First-principles data

Compound; Space group; Case; Theory; Calculated least direct gap [eV]; observed
Ga4SnS7 (gallium tin sulfide); Pc; on the r2SCAN structure; QSGW with the vertex; 4.18; band gap 3.1 eV
Cd4As2I3; Pa-3; -; SCAN; 1.72; -
chalcopyrite AgFeSe2; I-42d; on the r2SCAN structure; B3LYP; 2.03; -
CuCd(SeO3)2; P21/c; on the r2SCAN structure; LC-ωPBE; 9.23; -
alpha-BeCl2; -; -; HSEsol; 7.90; -
chalcopyrite MgSiP2; I-42d; -; r2SCAN-L; 1.60; band gap 2.34 eV (chalcopyrite, UV-vis-NIR transmittance)
Si2ON2; Cmc21; -; PBE0; 7.33; -
Mg2Si; Fm-3m; on the r2SCAN structure; DD-r2SCANH; 2.79; smallest direct gap 2.27 eV (antifluorite, E0 transition at k = 0, tentative assignment, electroreflectance)
Y3Sc2Al3O12; Ia-3d; -; PBE+D3; 4.44; band gap 6.0 eV (garnet, 298 K)
BiO(IO3); Pca21; on the r2SCAN+rVV10 structure; G0W0 from PBE; 3.92; -
sphalerite ZnTe; -; on the r2SCAN+rVV10 structure; HSE06; 2.32; band gap 2.26 eV (bulk)
cubic Rb2S; -; -; HSE06; 3.28; -
Na2Ti6O13 (sodium titanium oxide); C2/m; -; r2SCAN0; 5.82; band gap 3.5 eV (powder)
KY(TeO3)2; Pnma; -; HSE06+D3; 4.08; -
EuF2; Fm-3m; -; r2SCAN0; 3.41; -
CsPbI2Br; Pnma; -; r2SCANh; 2.62; -
GdFeO3 (gadolinium iron oxide); Pnma; -; B3LYP; 3.54; band gap 2.21 eV (powder, UV-vis absorption)
B20 RuGe; -; -; PBE+D3; 0.26; band gap 0.15 eV (B20 cubic, ceramic, electrical resistivity)
CdSb; Pbca; on the r2SCAN+rVV10 structure; HSE06; 0.81; -
ZnSb2O6; P42/mnm; -; HSEsol; 3.02; optical gap 3.38 eV (the weak onset of a forbidden direct transition, at an unstated temperature, from a Tauc plot, on a single crystal)
Bi2WO6; Pca21; on the r2SCAN structure; HSE06; 3.37; -
KZn4(BO3)3; P2/c; -; HSE06; 4.72; -
Cu3N (copper nitride); Pm-3m; on the r2SCAN structure; HISS; 1.96; Cu3N (Pm-3m): smallest direct gap 2.21 eV (film, deposited in pure N2 at 3.5 Pa, Tauc plot)
orpiment (As2S3); P21/c; on the r2SCAN+rVV10 structure; PBE0; 3.64; As2S3 (phase not stated): smallest direct gap 2.8 eV (single crystal, absorption)
Tl6SeI4; P4/mnc; -; r2SCAN+D3; 1.78; band gap 1.86 eV (tetragonal, direct)
tetragonal BiOBr; -; on the r2SCAN+rVV10 structure; PBE0; 3.98; smallest direct gap 3.0 eV (293 K, optical absorption)
chiolite Na5Al3F14; -; -; HSE06+D3; 9.28; -
roquesite (CuInS2); -; on the r2SCAN structure; HSE06; 1.20; band gap 1.5 eV (chalcopyrite, 298 K)
defect chalcopyrite CdGa2S4; I-4; -; optB88-vdW; 2.03; smallest direct gap 3.44 eV (direct, optical absorption)
cubic perovskite TlMnCl3; Pm-3m; -; HSEsol; 4.92; -
α-Bi2O3; P21/c; on the r2SCAN structure; G0W0 from r2SCAN, plus r2SCAN's shift by spin-orbit coupling; 3.41; Bi2O3 (β, tetragonal, P-421c): band gap 2.58 eV
Cr7C3 (chromium carbide); Pnma; -; B3LYP; 0.67; -